DFT results

formula & symmetry & system & method & remark & result & experimental value \\
\hline
Ba$_{3}$SrNb$_{2}$O$_{9}$ (barium strontium niobium oxide) & P$\bar{3}$m1, trigonal & - & r2SCAN meta-GGA & - & volume 16 Å³ per atom & Ba3SrNb2O9 (P63/mmc): volume = 16.33 Å³/atom (diffraction) \\
YSc$_{4}$N$_{5}$ (yttrium scandium nitride) & I4/m, tetragonal & - & HSE06 hybrid DFT & - & theoretical band gap E$_{g}$ 1.0 eV & - \\
SrCu$_{3}$Ge$_{4}$O$_{12}$ & Im$\bar{3}$, cubic & - & HSEsol & - & theoretical band gap E$_{g}$ 3.5 eV & - \\
SrZn$_{4}$Sn intermetallic & F$\bar{4}$3m, cubic & - & DFT-LDA & doubtful: it includes the strain energy of another functional's geometry & enthalpy of formation -0.1 eV per atom & - \\
RuPdAs (ruthenium palladium arsenide) & F$\bar{4}$3m, cubic & lattice fixed to that of RuPdP & HSE06 hybrid DFT & - & density of states within about 0.2 eV of the Fermi energy 0.285 states/eV per atom; ⟨v$_{F}$⟩ 9.644 10⁵ m/s & - \\
In$_{3}$B$_{3}$N$_{4}$As$_{2}$ & Amm2, orthorhombic & - & vdW-DF-cx & doubtful & density of states within about 0.4 eV of the Fermi energy 0.190 states/eV per atom & - \\
NbW$_{2}$Mo$_{8}$ intermetallic & C2/m, monoclinic & +2.4% equibiaxial strain in (001) & OFR2 & - & density of states within about 0.4 eV of the Fermi energy 0.577 states/eV per atom & - \\
InGaNSb & P3m1 & on the lattice of InAlNSb & HSE06 hybrid DFT & - & theoretical band gap E$_{g}$ 0.0 eV & - \\
Na$_{2}$GeN$_{2}$ & C2/m, monoclinic & - & MGGAC & doubtful & hole effective mass (harmonic mean over directions) 1.707 m₀ & - \\
Ta$_{3}$CoNi$_{2}$Si$_{3}$ (tantalum cobalt nickel silicide) & P3m1, trigonal & - & DFT-LDA & doubtful: the average over energy may be far from the value at the Fermi level itself, and can even change the other way & density of states within about 0.2 eV of the Fermi energy 0.513 states/eV per atom & - \\
ZrW$_{2}$PtS$_{8}$ (zirconium tungsten platinum sulfide) & P3m1, trigonal & - & DFT-LDA & doubtful: it includes the strain energy of another functional's geometry & enthalpy of formation -0.8 eV per atom & - \\
Pd$_{2}$Sn$_{3}$ intermetallic & P6$_{3}$/mmc, hexagonal & - & AM05 & - & density of states within about 0.2 eV of the Fermi energy 0.343 states/eV per atom & - \\
KAu$_{2}$As (potassium gold arsenide) & Cmcm, orthorhombic & - & PET-MAD-S 1.6+D3(BJ) (machine-learned potential) & - & enthalpy of formation -0.4 eV per atom & - \\
Na$_{2}$LiCu$_{3}$Si$_{6}$ (sodium lithium copper silicide) & R32, rhombohedral & - & PET-OMat-S (machine-learned potential) & - & enthalpy of formation 0.2 eV per atom & - \\
CaTiF$_{6}$ (calcium hexafluorotitanate) & Fm$\bar{3}$m, cubic & -1% equibiaxial strain in (001) & r²SCANh & - & theoretical band gap E$_{g}$ 6.6 eV & - \\
Au$_{2}$MgSiS$_{3}$Se & Cm, monoclinic & - & DFT (PBEsol) & - & lowest Γ-point phonon frequency excluding acoustic modes (imaginary reported as negative) 26.55 1/cm; energy at which optical absorption first reaches 10 per micrometre 2.028 eV; reflectivity at 589 nm 31.93 %; index of refraction n for 589 nm light 3.517; extinction coefficient at 589 nm 0.513; index of refraction n for 193 nm light 2.131 & - \\